Simulation summary

MgIn<sub>2</sub>GeN<sub>4</sub> (Pc, no. 7) was studied in r2SCAN meta-GGA, where its shear modulus equals 73 GPa and its Young's modulus equals 188 GPa.
Within r2SCAN meta-GGA, tetragonal Mo<sub>5</sub>Si<sub>3</sub> (I4/mcm, no. 140) is found to have a shear modulus of 132 GPa and a Young's modulus of 337 GPa. Experiment gives it a shear modulus of 126 GPa (single crystal, average of single-crystal elastic constants) and a Young's modulus of 323 GPa.
CuInSnS4 (Imma) was studied in r2SCAN+rVV10, where its shear modulus equals 36 GPa and its Young's modulus equals 94 GPa.
Within r2SCAN meta-GGA, BaCo<sub>12</sub>Si<sub>6</sub> (R-3m, no. 166) (no spin) is found to have a shear modulus of 76.7 GPa and a Young's modulus of 196 GPa.
Mn<sub>5</sub>CuGa<sub>4</sub> (P4/mmm, no. 123) was studied in r2SCAN meta-GGA, where its shear modulus equals 58 GPa and its Young's modulus equals 146 GPa.
La<sub>3</sub>MnBi<sub>5</sub> (P6<sub>3</sub>/mcm, no. 193) was studied in r2SCAN meta-GGA, where its shear modulus equals 18 GPa and its Young's modulus equals 48 GPa.
CaSi<sub>7</sub>N<sub>10</sub> (Pc, no. 7) was studied in r2SCAN meta-GGA, where its shear modulus equals 96 GPa and its Young's modulus equals 242 GPa.
CaLaCr<sub>2</sub>O<sub>6</sub> (Pmn2<sub>1</sub>, no. 31) was studied in r2SCAN+rVV10, where its shear modulus equals 97 GPa and its Young's modulus equals 250 GPa.
Ba<sub>2</sub>CaP<sub>2</sub> (P2<sub>1</sub>/c, no. 14) was studied in r2SCAN+rVV10, where its shear modulus equals 15 GPa and its Young's modulus equals 39 GPa.
Within r2SCAN meta-GGA, LaScGe (I4/mmm) is found to have a shear modulus of 43 GPa and a Young's modulus of 106 GPa.
Ti<sub>5</sub>NbFe<sub>4</sub> (P4/mmm, no. 123) was studied in r2SCAN meta-GGA, where its shear modulus equals 92 GPa and its Young's modulus equals 238 GPa.
Fe3Rh4Ga (P4/mmm) was studied in r2SCAN meta-GGA, where its shear modulus equals 86 GPa and its Young's modulus equals 228 GPa.
Within r2SCAN meta-GGA, Ga2Si2O7 (P-1) is found to have a shear modulus of 72 GPa and a Young's modulus of 185 GPa.
Within r2SCAN+rVV10, Mg2Cd2TeSe3 (C2) is found to have a shear modulus of 15 GPa and a Young's modulus of 41 GPa.
La2NiO4 (Cmce) was studied in r2SCAN+U, where its shear modulus equals 70.3 GPa and its Young's modulus equals 181 GPa.
Ca<sub>2</sub>NiWO<sub>6</sub> (P2<sub>1</sub>/c, no. 14) was studied in r2SCAN+U, where its shear modulus equals 79 GPa and its Young's modulus equals 204 GPa.